First-principles data

At the r2SCAN meta-GGA level, CaSn2 [P-3m1] (+4.5% [11-20] uniaxial strain) (remark: without LO-TO splitting) shows an ω_max(Γ) of 166 1/cm. At the DFT-LDA level, HP1-SiS2 [P2_1/c] (remark: without LO-TO splitting) shows an ω_max(Γ) of 592 1/cm. Experiment gives SiS2 (bulk chain structure of edge-sharing tetrahedra, Ibam) a highest zone-centre phonon of 630 cm⁻¹ (Raman). At the SevenNet-0 (machine-learned potential) level, pyrite-type PtSb2 (ε_biax = -2.25% in the (001) plane) (remark: without LO-TO splitting) shows an ω_max(Γ) of 162 1/cm. Measurements on unstrained PtSb2 (Pa-3) find a highest zone-centre phonon of 202 cm⁻¹ (single crystal, 295 K, far-infrared reflectivity). At the SevenNet-l3i5 (machine-learned potential) level, La2PdGa [Amm2] (remark: doubtful: it relaxed to a cell whose proportions differ from the given one's by over 8%; without LO-TO splitting) shows an ω_max(Γ) of 139 1/cm.